First-principles data

Experiment gives TaNi3 (Pmmn) a volume of 12.22 Å³/atom (diffraction). HSEsol gives monoclinic TaNi$_{3}$ a volume of 11.6 Å³/atom.

As measured, Li2GeO3 (Cmc21) has a volume of 10.66 Å³/atom (diffraction). SCAN predicts that Li$_{2}$GeO$_{3}$ in Cmc2$_{1}$ has a volume of 10.5 Å³/atom.